First-principles data

AM05 predicts that 3R-CuCrO<sub>2</sub> (remark: without LO-TO splitting) has a highest-frequency Γ mode without LO–TO splitting of 682 cm⁻¹. In the lab, CuCrO2 (R-3m) shows a highest zone-centre phonon of 703 cm⁻¹ (3-layer polytype, powder, Raman).
revPBE predicts that antifluorite Mg<sub>2</sub>Si (remark: without LO-TO splitting) has a highest-frequency Γ mode without LO–TO splitting of 266 cm⁻¹. Measurements on Mg2Si (Fm-3m) find a highest zone-centre phonon of 266.9 cm⁻¹ (300 K, infrared-active TO mode).
LAK gives hexagonal GaN (remark: without LO-TO splitting) a highest-frequency Γ mode without LO–TO splitting of 693 cm⁻¹. In experiments on GaN (P63mc), the highest zone-centre phonon is 692 cm⁻¹ (300 K, inelastic x-ray scattering).
revPBE+D3 gives zinc-blende InSb [F-43m] (remark: without LO-TO splitting) a highest-frequency Γ mode without LO–TO splitting of 177 cm⁻¹. As measured, it has a highest zone-centre phonon of 184.8 cm⁻¹.
B3LYP predicts that delafossite CuGaO<sub>2</sub> [R-3m, no. 166] (remark: without LO-TO splitting) has a highest-frequency Γ mode without LO–TO splitting of 709 cm⁻¹. When it is measured, the highest zone-centre phonon is 729 cm⁻¹ (rhombohedral delafossite, Raman spectroscopy).
optB86b-vdW gives Mg<sub>3</sub>Al<sub>2</sub>Si<sub>3</sub>O<sub>12</sub> [Ia-3d, no. 230] (remark: without LO-TO splitting) a highest-frequency Γ mode without LO–TO splitting of 1033 cm⁻¹.
BEEF-vdW gives rock-salt KF (remark: without LO-TO splitting) a highest-frequency Γ mode without LO–TO splitting of 160 cm⁻¹. Measurements on it find a highest zone-centre phonon of 185.8 cm⁻¹.
RPBE predicts that rock-salt RbI (remark: without LO-TO splitting) has a highest-frequency Γ mode without LO–TO splitting of 52 cm⁻¹. In the lab, RbI (Fm-3m) shows a highest zone-centre phonon of 76 cm⁻¹ (film, far-infrared transmission).